[r²SCAN] HfMgO3 (R-3): volume = 11.5 Å³/atom
[r²SCAN+D3(BJ)-ATM] CuRbO (I4/mmm): volume = 21.4 Å³/atom; vs lab value: volume 22.04 Å³/atom (diffraction)
[SG4] CuMo3 (Immm): volume = 14.6 Å³/atom
[optPBE-vdW] SnIn2Te5 (P1): volume = 40.3 Å³/atom
[LDA] Zr3HfC4 (Cmmm): volume = 12.3 Å³/atom
[SOGGA11] ZnTe (P42/mnm): volume = 32.3 Å³/atom; vs lab value: ZnTe (F-43m): volume 28.22 Å³/atom (diffraction)
[r²SCAN+D3(BJ)] Cr2S3Se (P3m1), pressure: 2 GPa: volume = 16.2 Å³/atom
[r²SCAN] BiLi2Cs (Pmmn): volume = 33.8 Å³/atom
[r²SCAN] orthorhombic Bi2SiO5 (Cmc21), -1% biaxial strain parallel to (100): volume = 13.8 Å³/atom
[r²SCAN] Hf2BSe MAX phase: volume = 16.9 Å³/atom
[r²SCAN] Fe2SnGe (Immm): volume = 13.3 Å³/atom
[SOGGA] TiNiGe (Pnma): volume = 13.4 Å³/atom
[AM05] Nb2Rh2BiSb (P-4m2) (remark: doubtful): volume = 19.9 Å³/atom
[r²SCAN] TaScCa2O6 (Fm-3m): volume = 12.8 Å³/atom
[OFR2] GaTa2C (R3m): volume = 14.0 Å³/atom
[GGA-PBEsol] Cu4PtRh (P4/mmm): volume = 12.4 Å³/atom